{"compound": "orthorhombic TiGeO4", "space_group": "Cmmm", "system": "(010) surface plane, 6.5 Å thick film", "method": "HSEsol", "theoretical band gap Eg [eV]": 3.31}
{"compound": "CuPt-ordered In2PAs", "system": "(11-20) surface plane, 4.2 Å thick film", "method": "HSE06@PBE", "theoretical band gap Eg [eV]": 2.24}
{"compound": "hexagonal cesium cadmium tribromide", "space_group": "P63/mmc", "system": "(10-10) surface plane, 6.6 Å thick film", "lab value": "bulk CsCdBr3 (P63/mmc): optical gap = 4.1 eV (experimental value quoted from earlier work)", "method": "PBE0@PBE", "theoretical band gap Eg [eV]": 5.11}
{"compound": "rhombohedral diindium trioxide", "system": "(0001) surface plane, 9.8 Å thick film", "lab value": "bulk In2O3 (corundum (α), R-3c): optical gap = 3.7 eV", "method": "HSE06@PBE", "theoretical band gap Eg [eV]": 2.80}
{"compound": "Cd5Se4Te", "space_group": "I-4m2", "system": "(100) surface, 8.9 Å film", "lab value": "CdSe0.8Te0.2 (alloy, P63mc): band gap = 1.56 eV (film, optical absorption)", "method": "revPBE", "theoretical band gap Eg [eV]": 1.34}
{"compound": "orthorhombic nickel monoboride", "space_group": "Cmcm", "system": "(001) surface plane, 7.5 Å thick film", "lab value": "bulk NiB (Cmcm): band gap = 0 eV (metallic, no gap)", "method": "PBEsol", "theoretical band gap Eg [eV]": 0.00}
{"compound": "Pt3Se5S", "system": "2D sheet", "method": "PBEsol", "theoretical band gap Eg [eV]": 1.45}
{"compound": "orthorhombic CdMg4O5", "space_group": "Immm", "system": "(010) surface plane, 8.6 Å thick film", "method": "LDA", "theoretical band gap Eg [eV]": 2.25}
{"compound": "In2GaSb2As", "space_group": "Imm2", "method": "HSEsol", "remark": "doubtful: the step to a band edge, which was taken from another method's bands, may not hold here", "theoretical band gap Eg [eV]": 0.00}
{"compound": "rhombohedral Ti2CN", "space_group": "R-3m", "system": "(11-20) surface plane, 9.0 Å thick film", "method": "r²SCAN+D3(BJ)-ATM", "theoretical band gap Eg [eV]": 0.00}
{"compound": "monoclinic AlGaO3", "space_group": "Cm", "lab value": "AlGaO3 (alloy, R-3c): band gap = 6.45 eV (film, XPS energy-loss onset)", "method": "PBE", "theoretical band gap Eg [eV]": 2.92}
{"compound": "triclinic Al2GaInO6", "space_group": "P1", "method": "HSE06", "theoretical band gap Eg [eV]": 3.91}
{"compound": "orthorhombic bismuth selenide iodide", "space_group": "Pnma", "lab value": "band gap = 1.32 eV (SbSI type)", "method": "r²SCAN", "theoretical band gap Eg [eV]": 1.87}
{"compound": "rhombohedral zinc silicon nitride", "space_group": "R3m", "method": "HSE06@PBE", "theoretical band gap Eg [eV]": 2.20}
{"compound": "monoclinic SnHfO4", "space_group": "P21/m", "method": "WC", "theoretical band gap Eg [eV]": 2.37}
{"compound": "2H-tungsten(IV) telluride", "space_group": "P63/mmc", "system": "2D sheet, number of layers: 3", "lab value": "WTe2 (Pmn21): band gap = 0.07 eV (nanostructure, 1 layer, micro-focus laser ARPES at 30-40 K)", "method": "HSE06", "theoretical band gap Eg [eV]": 1.35}
{"compound": "BiSn", "system": "film with its surfaces parallel to the (001) planes, approximately 10 Å thick, with Zn on the outermost Sn sites", "method": "LDA", "theoretical band gap Eg [eV]": 0.00}
{"compound": "trigonal BeGeAs2", "space_group": "P3m1", "system": "(11-20) surface plane, 9.5 Å thick film", "method": "PBE", "theoretical band gap Eg [eV]": 0.48}
{"compound": "orthorhombic perovskite strontium zirconium trioxide", "space_group": "Pnma", "system": "(001) surface plane, 8.6 Å thick film", "method": "WC", "theoretical band gap Eg [eV]": 3.52}
{"compound": "tetragonal MgHg2SeTe2", "space_group": "I-4m2", "system": "(100) surface plane, 4.6 Å thick film", "method": "PBE", "theoretical band gap Eg [eV]": 1.28}
{"compound": "Cu4OS", "space_group": "P-43m", "method": "r²SCAN+D4", "theoretical band gap Eg [eV]": 1.42}
{"compound": "theta-aluminum(III) oxide", "space_group": "C2/m", "system": "(001) surface plane, 16.3 Å thick film", "lab value": "bulk Al2O3 (θ, C2/m): band gap = 7.4 eV", "method": "PBEsol", "theoretical band gap Eg [eV]": 2.97}
{"compound": "rhombohedral TaSiC2", "space_group": "R3m", "system": "(11-20) surface plane, 4.8 Å thick film", "method": "PBEsol", "theoretical band gap Eg [eV]": 0.00}
{"compound": "YMn6Sn4Ge2", "space_group": "P6/mmm", "method": "PBE", "theoretical band gap Eg [eV]": 0.00}